Simulation summary

1. SbAs (Pnma): r²SCAN+rVV10 volume 27.3 Å³/atom; vs measured: SbAs (R-3m): volume = 25.35 Å³/atom (diffraction)
2. rhombohedral Co8AlSi4 (cobalt aluminum silicide) (R-3m): PBEsol E_f -0.47 eV atom⁻¹